Benchmark for Ba3SiO5 (I4/mcm)

Lattice constant a: calculated: DFT (PBEsol) 7.22 Å; HSE06 hybrid DFT 7.299 Å; r2SCAN meta-GGA 7.298 Å; DFT (PBE) 7.387 Å | expt.: 7.302 Å (diffraction)
Lattice constant c: calculated: r2SCAN meta-GGA 11.27 Å; DFT (PBE) 11.36 Å; DFT (PBEsol) 11.22 Å; HSE06 hybrid DFT 11.25 Å | expt.: 11.218 Å (diffraction)
Volume: calculated: DFT (PBE) 17.22 Å³/atom; SevenNet-0+D3(BJ) (machine-learned potential) 16.89 Å³/atom; mBEEF 16.96 Å³/atom; r²SCAN+rVV10 16.43 Å³/atom; r²SCAN+D3(BJ) 16.47 Å³/atom; MACE-MPA-0 (machine-learned potential) 17.47 Å³/atom; r2SCAN meta-GGA 16.68 Å³/atom; SevenNet-l3i5 (machine-learned potential) 17.34 Å³/atom; MACE-MPA-0+D3(BJ) (machine-learned potential) 17.04 Å³/atom; DFT (PBEsol) 16.24 Å³/atom; rigid-ion Morse (force field) 16.98 Å³/atom; AFQMC on the volume (with the RPA's size correction) 16.52 Å³/atom; HSE06 hybrid DFT 16.66 Å³/atom; r²SCAN0 16.47 Å³/atom | expt.: 16.62 Å³/atom (diffraction)